HSE06+D3(BJ) gives monoclinic Bi2S2Se in #12 a calculated band gap of 1.20 eV.

DFT (PBEsol) predicts that BTaO4 in F-43m has a static dielectric constant of 4.8.

r2SCAN meta-GGA gives monoclinic Ta2VGeSi5 in #5 a density of states within about 0.2 eV of the Fermi level of 0.387 states/eV per atom.

PET-MAD-S 1.6 (machine-learned potential) gives tetragonal Sr4PbS5 in #139 a formation energy of -2.15 eV/atom.

MACE-MPA-0 (machine-learned potential) gives antiperovskite Ca3SnO a volume of 23.1 Å³/atom. Measurements on it find a volume of 22.59 Å³/atom (diffraction).

DFT-LDA predicts that monoclinic ZrMo2Se8 in #12 has a density of states within about 0.4 eV of the Fermi level of 0.567 states/eV per atom.

HSE06 hybrid DFT predicts that monoclinic AlIn3P3Sb in #6 (under uniaxial strain of +1.2% in the [100] direction) has a calculated smallest direct gap of 0.850 eV, an energy relative to the unstrained cell of 0.745 meV/atom and a uniaxial stress, positive in tension of 0.771 GPa.

AM05 gives cubic ZnHg3Te4 in #215 a formation energy of -0.23 eV/atom.